When orthorhombic InS (space group Pnnm) (start: r²SCAN) is calculated with G0W0@r2SCAN, the smallest vertical quasi-particle gap at the G₀W₀ level with an r²SCAN reference is 2.51 eV and the offset of the smallest direct gap above the band gap in G0W0 starting from r2SCAN is 0.61 eV. Experiment gives InS (Pnnm) a smallest direct gap of 2.58 eV (orthorhombic, single crystal, 10 K, optical absorption). We ran G0W0@r2SCAN on KYSe₂ (space group R-3m) and found that its smallest vertical quasi-particle gap at the G₀W₀ level with an r²SCAN reference is 4.45 eV and its offset of the smallest direct gap above the band gap in G0W0 starting from r2SCAN is 0.88 eV.